{"formula": "InAl₅N₆", "sg": "Cm", "xc": "PBEsol", "volume per atom [Å³ per atom]": 11.2}
{"formula": "ScNbC₂", "sg": "P4/mmm", "xc": "PBEsol", "density of states within about 0.4 eV of the Fermi energy [states/eV per atom]": 0.193}
{"formula": "Ti3Mo3Al2C4", "sg": "P3m1", "case": "+1% biaxial strain in the (10-10) plane", "xc": "PET-OMat-S (machine-learned potential)", "volume per atom [Å³ per atom]": 12.7}
{"formula": "yttrium oxyselenide", "sg": "P-3m1", "case": "uniaxially strained by +1% along [0001]", "xc": "LAK", "orientationally averaged effective hole mass (harmonic average) [mₑ]": 0.715, "ΔE vs. the undeformed cell [meV atom⁻¹]": 0.820, "uniaxial stress (+ tensile, − compressive) [GPa]": 1.616}
{"formula": "TaW₃S₄Se₄", "sg": "P3m1", "case": "uniaxially strained by -1.5% along [1-100], zero transverse strain", "xc": "r²SCAN", "density of states within about 0.4 eV of the Fermi energy [states/eV per atom]": 0.186}
{"formula": "La₂S₂Te", "sg": "I4/mmm", "case": "at 4 GPa", "xc": "PBE", "calculated E_gap [eV]": 0.96}
{"formula": "Fe₃Ni₅Zn₂", "sg": "P4/mmm", "case": "(001)-plane biaxial strain: -0.75%", "xc": "PBE", "density of states within about 0.2 eV of the Fermi energy [states/eV per atom]": 0.596, "spin polarisation of the electronic states near the Fermi level [%]": -36.77, "largest on-site spin moment [Bohr magnetons]": 2.672, "ΔE vs. the undeformed cell [meV atom⁻¹]": 0.908, "average of the two in-plane principal stresses (tension taken as positive) [GPa]": -1.504}
{"formula": "ordered Hf₀.₇₅Ti₀.₂₅N", "sg": "P2₁/m", "xc": "PBEsol", "volume per atom [Å³ per atom]": 10.9}
{"formula": "Ga₂B₂N₃Sb", "sg": "Pmm2", "xc": "rSCAN", "remark": "doubtful: it includes the strain energy of another functional's geometry", "enthalpy of formation [eV atom⁻¹]": -0.18}
{"formula": "MgZnSi₂As₄", "sg": "I-4", "case": "uniaxially strained by -2.4% along [110]", "xc": "PBEsol", "calculated E_gap [eV]": 1.08}
{"formula": "MnFe₂Pd₂Ni₇", "sg": "P4mm", "case": "+2% biaxial (001) strain at constant perpendicular cell length", "xc": "PBEsol", "magnetic moment [Bohr magnetons per atom]": 1.19}
{"formula": "chalcopyrite magnesium silicon nitride", "case": "at 5 GPa", "xc": "PBE", "ΔV/V0 [%]": -2.711}
{"formula": "Cr2O3", "sg": "R-3c", "case": "+2.25% uniaxial strain along [11-20]", "measured": "unstrained Cr2O3 (R-3c): band gap = 3.4 eV", "xc": "HSE06", "calculated E_gap [eV]": 4.45}
{"formula": "SnSi₅C₆", "sg": "Cm", "case": "(001)-plane biaxial strain: -1%", "xc": "PBE", "maximum distance from C to its first-shell neighbors [angstrom]": 2.128, "(001) out-of-plane strain [%]": 0.240}
{"formula": "SnBiSbS₄", "sg": "I-4m2", "xc": "PBE+D3(BJ)", "volume per atom [Å³ per atom]": 24.7}
{"formula": "ScCd₃MnO₆", "sg": "R-3c", "xc": "PBE+U", "volume per atom [Å³ per atom]": 12.5}
{"formula": "diphosphorus triselenide", "case": "2D sheet, uniaxial strain εyy = +2%, y in-plane and ⊥ shortest lattice vector", "xc": "HSEsol", "E_vac − E_VBM [eV]": 5.95}
{"formula": "aluminium hydride", "sg": "R-3c", "case": "(10-10)-plane biaxial strain: -2.25%", "measured": "unstrained AlH3 (R-3c): optical gap = 3.72 eV (powder, UV-vis diffuse reflectance absorption edge)", "xc": "PBE", "calculated E_gap [eV]": 2.54}
{"formula": "Fe₃Co₅", "sg": "Pmm2", "case": "(010)-plane biaxial strain: -0.8%", "xc": "PBEsol", "remark": "doubtful", "volume per atom [Å³ per atom]": 10.0}
{"formula": "MgCdSe2", "sg": "P3m1", "case": "+1.5% biaxial strain in the (11-20) plane, other dimensions held", "xc": "PBE", "calculated smallest valence-to-conduction band gap at the same k-point [eV]": 1.193}
{"formula": "ScGaO₃", "sg": "Pm-3m", "xc": "revPBE", "volume per atom [Å³ per atom]": 13.8}
{"formula": "Sr₂TiPbO₆", "sg": "P4/mmm", "xc": "PBE", "bulk modulus B [GPa]": 133}
{"formula": "VWO₅", "sg": "Pmn2₁", "xc": "CHGNet 0.3.0 (machine-learned potential)", "volume per atom [Å³ per atom]": 13.4}
{"formula": "V2SSe3", "sg": "P3m1", "case": "-2% biaxial strain in the (0001) plane", "xc": "PBE", "magnetic moment [Bohr magnetons per atom]": 0.26}
{"formula": "lithium iron(III) pyrophosphate", "sg": "P2₁", "case": "spin-unpolarized", "measured": "LiFeP2O7 (P21): a = 4.809, b = 8.057, c = 6.928 Å (neutron powder diffraction, on the paper's own axes)", "xc": "PBE", "cell length a [angstrom]": 4.782, "b-axis lattice constant [angstrom]": 7.931, "lattice constant c [angstrom]": 6.923, "density [g/cm^3]": 3.143, "average nearest-neighbor distance [angstrom]": 1.610}
{"formula": "AuIn", "sg": "P4/mmm", "case": "uniaxially strained by +1% along [001]", "measured": "unstrained AuIn (phase not stated): band gap = 0 eV (a metal, no gap)", "xc": "PBE", "calculated E_gap [eV]": 0.00}
{"formula": "SnGe₂SiO₈", "sg": "C2/m", "xc": "rigid-ion Morse (force field)", "wavenumber of the lowest-lying optical phonon at the Brillouin zone centre (negative if imaginary) [1/cm]": 144.2}
{"formula": "Bi₂O₂BrI", "sg": "P4mm", "xc": "PBE+D3(BJ)", "c33 [GPa]": 28.98, "c44 [GPa]": 16.87, "Poisson's ratio from the Hill-averaged bulk and shear moduli": 0.240}
{"formula": "V9Ga10Al2", "sg": "C2/m", "xc": "PBE", "volume per atom [Å³ per atom]": 15.6}
{"formula": "AuAg₉In₂", "sg": "Cmmm", "case": "uniaxially strained by +1.6% along [100]", "xc": "PET-MAD-S 1.6 (machine-learned potential)", "ΔE vs. the undeformed cell [meV atom⁻¹]": 0.890, "uniaxial stress (+ tensile, − compressive) [GPa]": 0.927}
{"formula": "V7FeAg4O16", "sg": "Pm", "xc": "PBE+U", "enthalpy of formation [eV atom⁻¹]": -1.90}
{"formula": "ordered Ge₀.₅Si₀.₅O₂", "sg": "P-3m1", "xc": "PBEsol", "volume per atom [Å³ per atom]": 18.9}